orthorhombic VMoSi [Ima2], in the unit cell of TiMoSi by TM → D(E) averaged from about 0.2 eV below to about 0.2 eV above E_F 1.002 states/eV per atom
hcp Ti, +1% biaxial strain parallel to (10-10) by r²SCAN → D(E) averaged from about 0.2 eV below to about 0.2 eV above E_F 0.960 states/eV per atom, mean Fermi velocity ⟨v_F⟩ 3.032 10⁵ m/s, polarization-averaged intraband plasma energy 3.835 eV, (ρλ)_avg over directions 12.15 10⁻¹⁶ Ω m², E_strained − E_unstrained 2.240 meV/atom, mean in-plane stress σ_∥ (positive = tensile) 1.968 GPa [experiment: unstrained Ti (P63/mmc): plasma energy = 2.52 eV (Drude fit by eye to infrared optical constants)]
Ni3InSn2 [P6/mmm], +1.5% biaxial strain in the (0001) plane by r²SCAN → D(E) averaged from about 0.2 eV below to about 0.2 eV above E_F 0.358 states/eV per atom, E_strained − E_unstrained 5.884 meV/atom, mean in-plane stress σ_∥ (positive = tensile) 3.505 GPa
rhombohedral BaNi3 [R-3m], uniaxial strain ε = +2% along [0001] by r²SCAN+rVV10 → D(E) averaged from about 0.2 eV below to about 0.2 eV above E_F 0.818 states/eV per atom, mean Fermi velocity ⟨v_F⟩ 3.158 10⁵ m/s, E_strained − E_unstrained 3.032 meV/atom, uniaxial tensile stress (negative in compression) 2.522 GPa